Simulation summary

[PBEsol] Cu2La3Ni2Zn4 (space group No. 71): volume per atom = 18.2 Å³ per atom
[VASP (mBJ)] doped Ga2AsP (1.5e16 cm⁻³, 1.4 µm thick) (remark: an upper limit): log₁₀ J_tun at breakdown = -20 A/cm²
[PBE] ThCr2Si2-type Co2Si2Sr: ρ_calc = 5.22 g/cm^3, energy relative to competing phases = -1 meV per atom, cohesion energy = 4.68 eV/atom, DOS at E_F = 0.38 per eV per atom
[PBE-D3(BJ)] MER-type SiO2 at 270 K and 1 bar: energy ΔE above the quartz-type phase = 13.1 kJ/mol per T
[VASP (PBE)] Sb in Cu at 350 °C and +0.9 GPa (remark: positive pressure is hydrostatic tension): E_bind(sol–vac) = 0.499 eV, activation barrier for impurity exchange with a neighbouring vacancy = 0.440 eV, activation energy E_a of the impurity diffusion coefficient = 1.35 eV, log10 of the impurity diffusion coefficient in cm² s⁻¹ = -12.95
[r2SCAN] RbAc2Ag5Sn (space group P-6m2): ΔE_f = -0.30 eV/atom
[r2SCAN] La2LiNbO6 (space group No. 14): r2SCAN electronic dielectric constant = 4.59
[r2SCAN] Nb2NiSi2 (space group No. 8): total magnetic moment per atom = 0.00 μ_B/atom
[r2SCAN] B2Ir3Sc (space group No. 191) (remark: the magnetic order is undecided): site magnetic moment (max.) = 0.26 μB, magnetisation μ_0M = 0.05 T, magnitude of the spin polarisation of the Fermi-level density of states = 25 %, FM stabilisation energy against the most favourable competing order = -1 meV per magnetic atom
[PBEsol] Ir2Se4Zn (space group No. 227): calculated lowest direct bandgap = 0.55 eV
[r2SCAN] Li2PtSb (space group No. 216), (1 1 0) surface: work function Φ = 4.10 eV
[PET-MAD] LaRhSi (space group No. 198), (2 1 0) surface: machine learning force field (MLFF) energy of nondissociative N2 adsorption at MLFF-relaxed geometries = -1.17 eV
[r2SCAN+rVV10] ScSe2Tl (space group No. 166), (0001) surface, differently terminated (remark: may be polar): γ_surf = 0.82 J/m^2
[r2SCAN] CdK4MgO4 (space group No. 23): total magnetic moment per atom = 0.00 μ_B/atom
[PBE] LaRu (space group No. 221), (2 1 0) surface: work function Φ = 2.50 eV
[HSE (33% exact exchange) defect energies in mass action] GaSb doped to 10^20.2 cm⁻³ with zinc, grown at 700 °C in 10^−3 bar of hydrogen with the anion chemical potential a fraction 0.6 of the way from the anion-poor to the anion-rich limit, and subsequently annealed at 350 °C: log10 hole carrier concentration (cm-3) = 20.20, log10 of the number of compensating elementary charges per cm³ = 16.76, supersaturation Δμ = -0.234 eV
[r2SCAN+rVV10] AlBaInTe4 (space group No. 125): total magnetic moment per atom = 0.00 μ_B/atom
[our DFT code (PBEsol)] WS2: monolayer WS2 with 1 O and 2 H added, and 2 W removed, structure c3795e: relative energy (starting structure = 0) = 0.29 eV
[VASP (PBEsol)] compound RuSi (B2) with silicon richness equal to 1: mean work function = 5.07 eV, workfunction spread = 14 meV, mean surface stress ⟨f⟩ = 4.94 N/m
[VASP (PBE, rigid bands)] H|Ge1Si1|H at +3% strain with 14.5×10¹² holes per cm²: Stark shift of the band gap = 23 meV, gate voltage V_g = -1.32 V, capacitance-equivalent thickness t_CET = 1.70 nm
[r2SCAN] O4RhTa (space group No. 109): ΔE_f = -2.18 eV/atom
[VASP (PBE, half hole)] H–Si(μ-S)Si–CH3 surface dimer (strain ε = +0.5%): Si 2p CLS (right atom) = 0.86 eV
[r2SCAN] RbLiO (space group Pnma): ρ_calc = 3.56 g/cm^3, energy relative to competing phases = 0 meV per atom, cohesion energy = 3.24 eV/atom
[r2SCAN] LaS (space group P63/mmc), (11-20) surface: work function Φ = 2.13 eV [experimental value: LaS (phase not stated): work function = 3.73 eV (1500 K, thermionic emission)]
[r2SCAN+D4] matlockite-type ClOY: volume per atom = 16.7 Å³ per atom [experimental value: volume = 16.75 Å³/atom (diffraction)]
[PBE] V7Pt (space group Pm-3), (100) surface: γ_surf = 2.70 J/m^2
[VASP (PBEsol)] compound ZrRu (B2) with ruthenium richness equal to 0.26: averaged surface energy = 1.97 J/m^2, fractional area of the dominant facet family = 74.6 %, mean surface stress ⟨f⟩ = 2.42 N/m
[PBE] NiAs-type ScTe: volume per atom = 25.7 Å³ per atom
[r2SCAN] B2BaRh2 (space group No. 70), (1 1 1) surface: work function Φ = 2.06 eV
[r2SCAN] ScCo4B4 (space group I41/acd): calculated E_g = 0.00 eV
[our DFT code (PBEsol)] Si: silicon with 3 B and 1 Ga added, and 3 Si removed, in charge state −1, structure c4662f: relative energy (starting structure = 0) = 0.82 eV
[r2SCAN] Ba2Na10O7 (space group No. 164): ρ_calc = 3.49 g/cm^3, energy relative to competing phases = 1 meV per atom, cohesion energy = 3.48 eV/atom